Formula  Symmetry  Case  Functional  Remark  Result  experiment
MgCu2-type HfMo2  -  -  PET-OMat-S (machine-learned potential)  without LO-TO splitting  ω_max(Γ) 340 cm⁻¹  -
Nb3S2  I4/mmm, no. 139  -  GFN1-xTB (tight binding)  doubtful: it relaxed to a cell whose proportions differ from the given one's by over 8%; without LO-TO splitting  ω_max(Γ) 242 cm⁻¹  -
TlPtBiO6  P312, no. 149  (10-10) plane strained biaxially by +1.6%  DFT-PBEsol  -  V/N 13.5 Å³ per atom  -
CuCr5Se8  F-43m, no. 216  -  DFT-PBEsol  -  E_f -0.43 eV/atom  -
ordered BaAuAs0.5Sb0.5  P-6m2, no. 187  -  MACE-MPA-0 (machine-learned potential)  -  incompressibility 48 GPa  -
Rh5Ge  C2/m, no. 12  under 3 GPa pressure  DFT (r2SCAN)  -  V/N 13.7 Å³ per atom  -
ordered HgTl2Se0.5Te0.5  P2/m, no. 10  -  DFT (r2SCAN)  -  G_VRH 7.56 GPa; Hill-averaged Young's modulus 19.93 GPa; polycrystalline Poisson's ratio ν (Hill average) 0.318; longitudinal acoustic velocity (polycrystalline average) 1.776 km/s; transverse elastic wave velocity in the polycrystal 0.918 km/s  -
C5H16N2O10P2  P-1, no. 2  under 2 GPa pressure  CHGNet 0.3.0+D3(BJ) (machine-learned potential)  -  V/N 8.0 Å³ per atom  C5H16N2O10P2 (P-1) at ambient pressure: volume = 8.76 Å³/atom (193 K, diffraction)